Simulation summary

At the MACE-MPA-0 (machine-learned potential) level, La₂Sc₄Sb₂S (space group Cm, no. 8) shows an atomic volume of 26.4 Å^3/atom.
According to PET-OMat-S (machine-learned potential), Ir₃Ni₂ (space group I4/mmm, no. 139) has an atomic volume of 13.1 Å^3/atom.
According to EAM (force field), Ni₃Fe (space group Pmmn, no. 59) (-2% (001) biaxial strain) has an atomic volume of 10.9 Å^3/atom. Measurements on unstrained Ni3Fe (Pm-3m) find a volume of 11.14 Å³/atom (diffraction).
According to PET-OMAD-S (machine-learned potential), CuHg₂TlSe₄ (space group Cm, no. 8) has an atomic volume of 26.8 Å^3/atom.
According to r2SCAN, Sn6S5 (space group C2/m) has an atomic volume of 25.2 Å^3/atom.
According to SevenNet-l3i5+D3(BJ) (machine-learned potential), InSiTe₃ (space group P3̄1m, no. 162) (-0.5% (0001) biaxial strain) has an atomic volume of 30.5 Å^3/atom.
According to SOGGA, Ag₂CdGeSe₃Te (space group Cm, no. 8) has an atomic volume of 26.6 Å^3/atom.
At the PBEsol level, SrYMg4Pt2 (space group Amm2) (-1% uniaxial strain along [100]) shows an atomic volume of 22.4 Å^3/atom.
At the HSE06 level, ZrAuAg (space group I4mm) shows an atomic volume of 18.7 Å^3/atom.
According to r2SCAN, Cs3RhF6 (space group R-3) has an atomic volume of 21.3 Å^3/atom.
At the PBEsol level, VTa₂SiC₄ (space group R3m, no. 160) shows an atomic volume of 9.9 Å^3/atom.
According to vdW-DF, NbRuFeIn (space group F4̄3m, no. 216) (+1.5% (001) biaxial strain) has an atomic volume of 16.4 Å^3/atom.